DFT results

S$_5$V$_2$ [Cmmm, No. 65] (at p = 1 GPa) was studied in LDA, where its net magnetic moment μ equals 0.00 μB per atom. Within r2SCAN, HfNb2CrC4 [R3m] is found to have a net magnetic moment μ of 0.29 μB per atom. Al$_8$Mn$_4$Y [I4/mmm, No. 139] was studied in PBE, where its net magnetic moment μ equals 0.00 μB per atom. Within rev-vdW-DF2, FeI$_3$ [P6$_3$/mcm, No. 193] is found to have a net magnetic moment μ of 0.25 μB per atom. Fe2PtPdNi4 [Pmmm] (+2% biaxial strain in the (001) plane, other dimensions held) was studied in PBEsol, where its net magnetic moment μ equals 1.18 μB per atom. Nd2ZnTiO6 [P4/mmm] (at 15 GPa) was studied in HSE06, where its net magnetic moment μ equals 0.60 μB per atom. Within r2SCAN, MnPd$_2$Ru [Pmmm, No. 47] (remark: not the ground state; doubtful) is found to have a net magnetic moment μ of 0.63 μB per atom. In the lab, unstrained Cr2Te3 (P-31c) shows a net moment of 0.8 μB/atom (from magnetisation measurements). Within PBEsol, Cr2Te3 [P-31c] (+2% biaxial strain in the (0001) plane) is found to have a net magnetic moment μ of 1.21 μB per atom.